When unstrained SO2 (Aea2) is measured, the highest zone-centre phonon is 1322 cm⁻¹ (infrared absorption). According to HSE06+D3, SO2 [P212121] (+3% shear strain between [001] and [010]) (remark: without LO-TO splitting) has an ω$_{max}$(Γ) of 1364 1/cm.
According to HSE03, Nb2Ni3Co [R-3m] has a theoretical band gap of 0.00 eV.
According to GGA-PBEsol, TiVTaC3 [Imm2] (remark: without LO-TO splitting) has an ω$_{max}$(Γ) of 700 1/cm.
According to DFT-LDA, H2 Hf1 Se1 [#160] has a modulus of rigidity (Hill average) of 80.36 GPa, a polycrystalline Young's modulus (Hill) of 198.9 GPa, a single-crystal elastic constant C11 of 259.1 GPa, a single-crystal elastic constant C12 of 79.33 GPa and a single-crystal elastic constant C13 of 44.37 GPa.